{"formula": "TaMo2C", "sg": "P6_3/mmc, #194", "case": "(11-20) surface plane, thickness t = 7.5 Å", "xc": "HSE06", "computed bandgap energy [eV]": 0.00}
{"formula": "Ca2AgCu4As3", "sg": "P-4m2, #115", "case": "neutral calcium-site vacancy, 30 atoms/cell", "xc": "r2SCAN", "average nearest-neighbor outward relaxation at the defect site [Å]": -0.017, "maximum host-atom displacement [Å]": 0.060}
{"formula": "BeP2 (beryllium diphosphide)", "sg": "C2/c, #15", "xc": "vdW-DF3-opt1", "computed largest eigenvalue gap in the neighborhood of the Fermi level [eV]": 0.800, "computed energy separation between the highest filled and lowest empty states [eV]": 0.800}
{"formula": "Ta4Nb5", "sg": "I4/mmm", "case": "(100) surface, 14.7 Å film", "xc": "PBEsol", "work function Φ [eV]": 3.76}
{"formula": "chalcopyrite zinc tin nitride", "sg": "I-42d, #122", "xc": "PET-OMat-S+D3(BJ) (machine-learned potential)", "mean atomic volume [A^3/atom]": 13.6}
{"formula": "Rh2AgSi", "sg": "P4/mmm", "xc": "HSE06", "computed bandgap energy [eV]": 0.00}
{"formula": "PtNi3Si5", "sg": "P3m1, #156", "xc": "r2SCAN-L", "density of states within about 0.4 eV of the Fermi energy [states/eV per atom]": 0.297}
{"formula": "CoPd2Ni", "sg": "R3m", "xc": "PBEsol", "density of states within about 0.4 eV of the Fermi energy [states/eV per atom]": 1.244, "electron spin polarization in an energy window around EF [%]": -52.83, "maximum local spin moment [μ_B]": 1.872}
{"formula": "MgAuP", "sg": "P3m1, #156", "xc": "PBEsol", "density of states within about 0.4 eV of the Fermi energy [states/eV per atom]": 0.213}
{"formula": "CdPb5S6", "sg": "C2/m, #12", "xc": "PET-OMat-S (machine-learned potential)", "modulus of rigidity (Hill average) [GPa]": 21.73, "Young's modulus E in the Hill approximation [GPa]": 57.48, "highest Gamma-point phonon wavenumber of the calculated cell [cm⁻¹]": 236.4, "alloy formation enthalpy from the Fm-3m parent compounds PbS and CdS [meV atom⁻¹]": 14.57, "polycrystalline Poisson's ratio ν (Hill average)": 0.323, "speed of sound (longitudinal, polycrystalline) [km/s]": 3.416}
{"formula": "SrZnIn2Sn", "sg": "I4mm", "xc": "BEEF-vdW", "density of states within about 0.2 eV of the Fermi energy [states/eV per atom]": 0.261}
{"formula": "NiAuSn3", "sg": "P2_1/c, #14", "xc": "SevenNet-0 (machine-learned potential)", "remark": "without LO-TO splitting", "ω_max(Γ) [cm⁻¹]": 196}
{"formula": "Ga4NP2As", "sg": "Pmm2", "case": "Si substituting for As, 1 in 4", "xc": "r2SCAN", "lattice parameter a [Å]": 3.725, "unit cell dimension b [Å]": 3.705, "lattice constant c [Å]": 10.56, "average of the 4 shortest interatomic distances from the doping site [Å]": 2.364, "change in average atomic volume [%]": -0.159}
{"formula": "Ba2SrB2O6", "sg": "C2/m, #12", "xc": "PBEsol", "heat of formation [eV per atom]": -2.89}
{"formula": "IrBiS", "sg": "Pca21", "xc": "HSE06", "computed bandgap energy [eV]": 1.27}
{"formula": "scheelite-type uranous silicate", "xc": "MACE-MPA-0 (machine-learned potential)", "mean atomic volume [A^3/atom]": 11.5, "expt.": "USiO4 (I41/amd): volume = 12.77 Å³/atom (diffraction)"}